When Ti_Sc in hexagonal ScOs2 (P6_3/mmc) (1 out of 12) is calculated with DFT-PBEsol, the density of states N(E) averaged over approximately E_F ± 0.4 eV is 0.910 states/eV per atom.

We ran DFT-PBE on Ga_Zn (site 3 of 4) in rhombohedral MgZn4O5 (R3m) (x_Ga = 8.33%) and found that its lattice parameter a is 3.280 angstrom, its lattice constant c is 40.03 angstrom, its ⟨d_NN⟩ (dopant site, 4-fold coordination) is 1.912 angstrom and its relative change in volume per atom is 0.704 %.

When V_O⁰ in romarchite (SnO) (O-rich environment, 32 atoms per supercell) is calculated with MACE-MPA-0 (machine-learned potential) (remark: doubtful: it includes the strain energy of another functional's geometry), the E_f is 3.80 eV.

When Nb_Ta in trigonal TaSnSe4 (P-3m1) (1 out of 4) is calculated with r²SCAN+rVV10, the density of states N(E) averaged over approximately E_F ± 0.4 eV is 0.313 states/eV per atom.

When K4ZnAs2 (R-3m) is calculated with rev-vdW-DF2, the cell volume per atom is 36.4 A^3/atom. Experiment gives it a volume of 36.67 Å³/atom (293 K, diffraction).

When a (001)-oriented surface of eta-AuSn4 (Ccce) (slab thickness = 13.3 Å) is calculated with DFT-PBE, the density of states N(E) averaged over approximately E_F ± 0.2 eV is 0.573 states/eV per atom.

We ran PBE+D3 on monoclinic Bi4S5Te (C2/m) and found that its calculated band gap is 0.67 eV.

We ran PBE+D3(BJ) on rhombohedral In2SeS (R3m) and found that its ΔE_f is -0.53 eV atom⁻¹.

We ran PBE0@PBE on a (001)-oriented surface of monoclinic Hf2N2O (C2/c) (slab thickness = 9.6 Å) and found that its calculated band gap is 2.41 eV.

We ran DFT (r2SCAN) on the (010) surface of TiSi (Cmmm) (6.2 Å film) and found that its density of states N(E) averaged over approximately E_F ± 0.2 eV is 0.651 states/eV per atom.

We ran DFT-PBEsol on V_Cs⁰ (site 2 of 2) in hexagonal Cs6AuCuO2 (P-6m2) (30-atom host supercell, chemical potentials taken from the elemental phases) and found that its E_f is 2.27 eV.

When monoclinic MnPS3 (C2/m) is calculated with DFT (LDA) (remark: not the ground state), the magnetic moment per atom is 0.95 μB/atom.